Mg8SeTe7 [Pmm2] by HISS -> calculated band gap 3.42 eV
BaSnScNbO₆ [R3m, #160] by SevenNet-0 (machine-learned potential) -> average volume per atom 14.5 Å3/atom
C₆Cl₄Te₆Ru₂ [C2/m, #12], at 2 GPa by HSE06 (remark: doubtful) -> average electron effective mass 0.60 m_0
Au4GeSb3 [Pm-3m] by GAM -> average volume per atom 25.1 Å3/atom
Ca2N2Cl [C2/c] by r2SCAN -> average volume per atom 17.0 Å3/atom
Fe₃Pt₂Pd₅ [P4/mmm, #123] by HSE06 -> calculated band gap 0.00 eV
Mg2SiGeO6 [P1], -0.75% uniaxial strain along [001] by rigid-ion Morse (force field) (remark: doubtful: it relaxed to a cell whose proportions differ from the given one's by over 8%) -> average volume per atom 10.5 Å3/atom
LuFeNS [P4/mmm] by r2SCAN (remark: not the ground state; doubtful) -> aggregate compressional wave velocity VP 5.233 km/s, vt (polycrystal) 2.922 km/s, Debye temperature from elastic constants 395.1 K
PdCu₄ [Immm, #71] by PBEsol -> Debye temperature from elastic constants 340.3 K
Nb₃W₅ [Im-3m, #229] by PBEsol -> density of states within about 0.2 eV of the Fermi energy 0.465 states/eV per atom, Voigt–Reuss–Hill shear modulus 112.2 GPa, aggregate Young's modulus Y (VRH) 295.6 GPa, C11 456.8 GPa, C12 176.4 GPa, C44 96.64 GPa
C₂₈H₂₂O₂S₄ [P2₁/c, #14], at 1.5 GPa by r2SCAN+D3(BJ) -> orientationally averaged effective hole mass (harmonic average) 1.319 m_0
CrNi₅ [P4/mmm, #123] by MEAM (force field) -> Voigt–Reuss–Hill shear modulus 82.09 GPa, aggregate Young's modulus Y (VRH) 214.5 GPa, C11 324.3 GPa, C12 79.72 GPa, C13 152.9 GPa, C33 246.2 GPa
SrPtCuGa₂ [P4/nmm, #129], +1.5% (001) biaxial strain by r2SCAN -> strain energy 1.864 meV per atom, avg. in-plane stress (+ = tension) 1.037 GPa
C₁₆H₈S₃ [P2₁2₁2₁, #19] by SevenNet-l3i5+D3(BJ) (machine-learned potential) -> average volume per atom 10.6 Å3/atom; vs experimental value: volume 11.37 Å³/atom (173 K, diffraction)
U2Rh2Ga [P4/mbm] by PET-OMat-S (machine-learned potential) -> ΔEf -0.43 eV/atom
orthorhombic-I HfO₂ by r2SCAN -> average electron effective mass 1.19 m_0
SrLaAsSe [C2, #5] by PBEsol -> average volume per atom 29.4 Å3/atom
Mg₂Hg₃ZnS₆ [P3m1, #156] by r2SCAN -> orientationally averaged effective hole mass (harmonic average) 0.408 m_0
CuGa₂SbSe₂ [I-4m2, #119] by HSE12s -> calculated minimum direct band gap 0.419 eV
InAlPAs [Pmm2] by HSE06 -> calculated minimum direct band gap 1.869 eV
Ru4Si3Ge [R3], +2.4% uniaxial strain along [1-100], other dimensions held by PBEsol (remark: doubtful: the gap is so narrow that the bands may be crossed or inverted) -> calculated band gap 0.13 eV
Ir₃Co [I4/mmm, #139] by r2SCAN (remark: doubtful) -> orbital moment m_orb of the most strongly magnetic element 0.038 μB
Sr₁₀N₄SeS₃ [P1, #1] by SCAN -> average electron effective mass 0.31 m_0
LuAuPd₄ [F-43m, #216] by PBEsol -> bulk modulus 165 GPa